Task: estimate the MACE-MPA-0 (machine-learned potential) result for rhombohedral Ni2Pd2Rh3 [R3m, no. 160].
Answer: isotropic shear modulus μ (Hill approximation) 95.85 GPa, Young's modulus (Voigt–Reuss–Hill average) 249.7 GPa, second-order elastic constant C11 366.1 GPa, second-order elastic constant C12 148.1 GPa, second-order elastic constant C13 125.4 GPa and second-order elastic constant C33 368.7 GPa

Q: What does B3PW91 give for wurtzite InP [P63mc]?
A: The calculated band gap is 1.79 eV.
In the lab, InP (P63mc) shows a band gap of 1.42 eV (nanostructure, 300 K, photoluminescence).

Q: What does MACE-MPA-0+D3(BJ) (machine-learned potential) give for tetragonal Zn2SeTe [P-4m2, no. 115]?
A: The lowest optical-branch frequency at the BZ center (negative for an imaginary mode) is 48.57 1/cm.

Q: What does HSE06 give for γ-Ge3N4?
A: The calculated band gap is 3.23 eV.